DFT results

r2SCAN+rVV10 gives Bi2Te3 (Fmm2) an energy of formation of -0.25 eV per atom. Experimentally, Bi2Te3 (hexagonal, R-3m) has a formation enthalpy of -78.7 kJ/mol (298 K). DFT (r2SCAN) predicts that Sc3Ni2Ga9 (Immm) has a shear modulus of 59.8 GPa, a Young's modulus of 149 GPa, a Poisson ratio of 0.25, a density of 6.54 g/cm³, a hydrostatic bulk modulus of 96.9 GPa and a universal anisotropy index of 0.51. DFT (r2SCAN) predicts that BaSn2 (Fd-3m) has a volume of 32.1 Å³ per atom. As measured, BaSn2 (P-3m1) has a volume of 34.65 Å³/atom (293 K, diffraction). r2SCAN+U gives NiZr4(PO4)6 (Pc) an electrons per atom (filled shells, Ni 3d) of 8.2, a band centre from the valence band top (filled shells, Ni 3d) of -2.87 eV, an electrons per atom (filled shells, Zr 4d) of 1.7, a band centre from the valence band top (filled shells, Zr 4d) of -3.86 eV, an electrons per atom (filled shells, P 3p) of 1.0 and a band centre from the valence band top (filled shells, P 3p) of -5.02 eV.